Na₄CrSO₈ (space group Amm2)
functional: LDA+U
remark: doubtful
average electron effective mass: 3.62 mₑ

LaIrSi₃ (lanthanum iridium silicide) (space group I4mm), neutral V(La), 25-atom simulation cell, with respect to the elemental phases
functional: GGA-PBEsol
E_form: 4.78 eV

ordered InSb₀.₅As₀.₅ (space group P4̄m2)
functional: r²SCAN
volume: 31.8 A^3/atom

GeCrTe₃, 2D slab
functional: PBE+U
highest spin magnetic moment among all atomic sites: 3.560 μ_B

Ga4TeSe2S (space group P3m1), neutral Ga-on-S antisite, 32-atom cell
functional: PBE+D3(BJ)
remark: doubtful
net spin magnetisation per cell: 0.982 μ_B
highest spin magnetic moment among all atomic sites: 0.122 μ_B

Mg6Cu16Si7-type Hf₆Ni₁₆Ge₇, Sn(Ge) (site 2 of 2), substituted fraction x = 1/7
functional: GGA-PBE
density of states within about 0.4 eV of the Fermi energy: 0.601 states/eV per atom

LiNbO₃ (lithium niobium oxide) (space group C2/m)
functional: LDA
volume: 11.4 A^3/atom
measured: LiNbO3 (R3c): volume = 10.55 Å³/atom (diffraction)

Cs₄F₂ICl (space group P4/m)
functional: SevenNet-l3i5 (machine-learned potential)
volume: 38.7 A^3/atom